Simulation summary

When SSeZr [P3̄m1, no. 164] is calculated with PBE+D3(BJ), the density is 4.859 g/cm³, the mean NN distance is 2.621 Å, the a-axis length is 3.682 Å, the c-axis length is 11.77 Å and the average distance from the Zr site to its 6 nearest neighbors is 2.621 Å.
We ran PBE on Al₂InNP₂ [P3m1, no. 156] (constrained to the GaAl₂NP₂ lattice) and found that its minimum optical phonon frequency ω_min at the Γ point (imaginary modes negative) is 32.95 cm⁻¹.
We ran PBE0@PBE on Mo₂SSe₂Te [P3m1, no. 156] ((0001) biaxial strain, ε_∥ = +1.5%, ε_⊥ = 0) and found that its calculated lowest direct band-gap energy E_dir is 1.802 eV.
We ran PBE on C₃Ta₂Ti [Immm, no. 71] and found that its average volume per atom is 10.9 Å³/atom.
When GaInO₃ [R3̄, no. 148] ((0001) plane strained biaxially by +2.4%) is calculated with PET-OMAD-S+D3(BJ) (machine-learned potential), the E_strained − E_unstrained is 14.52 meV per atom and the average in-plane stress (tensile positive) is 8.440 GPa.
When HfZrO4 [P21/c] is calculated with PBE, the calculated E_g is 3.86 eV.
When B33 HfPt [Cmcm] is calculated with LDA (VWN), the average DOS within approximately ±0.2 eV of the Fermi level is 0.453 states/eV per atom and the Fermi-surface average of v_F is 4.316 10⁵ m/s.
We ran PET-OMAD-S (machine-learned potential) on WSe3 [P21/c] (remark: without LO-TO splitting) and found that its highest optical phonon frequency at Γ is 285 cm⁻¹.
When HfZrWMo3 [R3m] (-1.5% biaxial strain in the (0001) plane) is calculated with PET-OMat-S (machine-learned potential), the E_strained − E_unstrained is 7.772 meV per atom and the average in-plane stress (tensile positive) is -4.662 GPa.
We ran AM05 on SiO₂ (silicon dioxide) [C2/c, no. 15] ((010) plane strained biaxially by -1.6%) and found that its E_strained − E_unstrained is 2.902 meV per atom and its average in-plane stress (tensile positive) is -1.339 GPa.
When Ag₃NbSe₄ [P4̄3m, no. 215] is calculated with PBE+D3(BJ)-ATM (remark: without LO-TO splitting), the highest optical phonon frequency at Γ is 273 cm⁻¹.
When Al₃Co₄Fe [P4/mmm, no. 123] is calculated with LDA, the calculated E_g is 0.00 eV.
When InO₆Pb₂V [Amm2, no. 38] is calculated with LDA, the reciprocal of the direction-averaged inverse hole effective mass is 0.581 m_e.
When Be₂ClLuN₂ [P6̄m2, no. 187] is calculated with mBJ, the calculated lowest direct band-gap energy E_dir is 2.747 eV.
When Ge₇Si₅ [Cm, no. 8] is calculated with PBEsol (remark: doubtful: the gap is so narrow that the bands may be crossed or inverted), the calculated lowest direct band-gap energy E_dir is 0.095 eV.
When Co₂PtSi₆ [I4/mmm, no. 139] is calculated with SevenNet-0 (machine-learned potential), the formation energy per atom is -0.47 eV atom⁻¹.
When AsFeHf [Pnma, no. 62] is calculated with PBE, the average volume per atom is 15.0 Å³/atom.
When anatase-type ZrO2 [I41/amd] (+1% biaxial strain in the (001) plane) is calculated with SevenNet-0 (machine-learned potential), the average volume per atom is 15.0 Å³/atom. Experimentally, unstrained ZrO2 (P21/c) has a volume of 11.88 Å³/atom (diffraction).
We ran PBEsol on CaCeCoO₄ [Aem2, no. 39] (remark: doubtful: it includes the strain energy of another functional's geometry) and found that its formation energy per atom is -2.49 eV atom⁻¹.
When Al₂Cl₈KTl [Cmmm, no. 65] is calculated with PET-MAD-S 1.6 (machine-learned potential) (remark: without LO-TO splitting), the highest optical phonon frequency at Γ is 382 cm⁻¹.
We ran PET-OMat-S (machine-learned potential) on AlGaInN₄Sc [P2/m, no. 10] and found that its formation energy per atom is -0.66 eV atom⁻¹.
When orthorhombic sodium fluoborate is calculated with LAK (remark: doubtful: it includes the strain energy of another functional's geometry), the formation energy per atom is -3.16 eV atom⁻¹. Experimentally, it has a formation enthalpy of -3.1844 eV/atom (298 K).
We ran PBEsol on HfNi₂Sb₂Sr [R3m, no. 160] and found that its average DOS within approximately ±0.2 eV of the Fermi level is 0.225 states/eV per atom.
When VTaC2 [I41/amd] (-2% uniaxial strain along [100]) is calculated with PET-OMat-S (machine-learned potential), the E_strained − E_unstrained is 7.339 meV per atom and the axial stress under uniaxial loading (tensile positive) is -11.80 GPa.